Sn3In (space group I-42d) | GAM | volume per atom: 29.9 Å³ per atom
PbAgSeF (space group P4/nmm), under biaxial strain of +2% in the (001) plane | HSE | volume per atom: 20.7 Å³ per atom
Zn2Cd6Se5Te3 (space group P3m1) | Stillinger-Weber (force field) | volume per atom: 28.5 Å³ per atom
Ag5Si (space group Amm2) | GGA-PBEsol | volume per atom: 16.3 Å³ per atom
MoTa3N2 (space group P-3m1), P-3m1 chemical order, 25% hetero-pairs | r²SCAN | volume per atom: 13.1 Å³ per atom
WMo2Ni2 (space group I4mm) | r²SCAN | volume per atom: 13.6 Å³ per atom
Ca2CrO3Cl (space group P4/nmm) | r²SCAN+rVV10 | volume per atom: 14.0 Å³ per atom
CuAgCs2Br6 (space group I4/mmm) | PET-MAD-S 1.6+D3(BJ) (machine-learned potential) | volume per atom: 30.7 Å³ per atom
Co3Nb (space group I4/mmm) | GGA-PBEsol | volume per atom: 11.7 Å³ per atom
GaFe6Ta (space group P4/mmm) | GGA-PBEsol | volume per atom: 12.0 Å³ per atom
Ni9Fe2As (space group P4/mmm) | GGA-PBEsol | volume per atom: 10.8 Å³ per atom
SrSnO3 (space group Imma), +2.4% uniaxial strain along [010] | PBEsol+D3(BJ) | volume per atom: 13.5 Å³ per atom; vs measured: unstrained SrSnO3 (Pnma): volume 13.13 Å³/atom (diffraction)
Hf5In3 (space group Cmmm) | HSE | volume per atom: 21.9 Å³ per atom
Cs2SnCl2At2 (space group I4/mmm) | r²SCAN | volume per atom: 44.2 Å³ per atom
TaRhCu4 (space group F-43m) | GGA-PBEsol | volume per atom: 12.4 Å³ per atom
Mn2Ag2AsS6 (space group C2) | r²SCAN (remark: doubtful) | volume per atom: 19.0 Å³ per atom
FeAu2In (space group Pmmm), -1.5% uniaxial strain along [100] | HSE03 (remark: doubtful) | volume per atom: 17.5 Å³ per atom
RuZn (space group Pm-3m) | SevenNet-l3i5 (machine-learned potential) | volume per atom: 14.1 Å³ per atom
Ag7Cu (space group Fm-3m), under biaxial strain of -1% in the (100) plane | GFN1-xTB (tight binding) | volume per atom: 18.2 Å³ per atom
Ir4Co4RhTi3 (space group P2/m) | PET-OMat-S (machine-learned potential) | volume per atom: 13.2 Å³ per atom
Al3InSe4 (space group P63mc) | rev-vdW-DF2 | volume per atom: 26.2 Å³ per atom
HoAgRb2F6 (space group I4/m) | SevenNet-0 (machine-learned potential) | volume per atom: 19.4 Å³ per atom
Mo3Al (space group Fm-3m) | DFT-LDA | volume per atom: 14.7 Å³ per atom
Ag5Cd4 (space group I4/mmm) | GGA-PBEsol | volume per atom: 18.1 Å³ per atom
HgKBr3 (space group Pm-3m) | PET-OMAD-S (machine-learned potential) | volume per atom: 33.2 Å³ per atom
Pt7Co2 (space group P-31m) | EAM (force field) | volume per atom: 14.1 Å³ per atom
Ga4Cu2VZr (space group P4mm) | GGA-PBEsol | volume per atom: 14.9 Å³ per atom
MnCu2SiS3Se (space group Cm), under 5 GPa pressure | optPBE-vdW | volume per atom: 18.5 Å³ per atom
NiCo2Mo3Si3 (space group P3m1) | r²SCAN+rVV10 | volume per atom: 14.0 Å³ per atom
Au4ZnCdO8 (space group F-43m) | SevenNet-l3i5 (machine-learned potential) | volume per atom: 14.2 Å³ per atom
Ca2Ir4ZnSi3 (space group P-4m2) | GGA-PBEsol | volume per atom: 16.7 Å³ per atom
Pd3RuGeSi3 (space group R3) | GGA-PBEsol | volume per atom: 13.8 Å³ per atom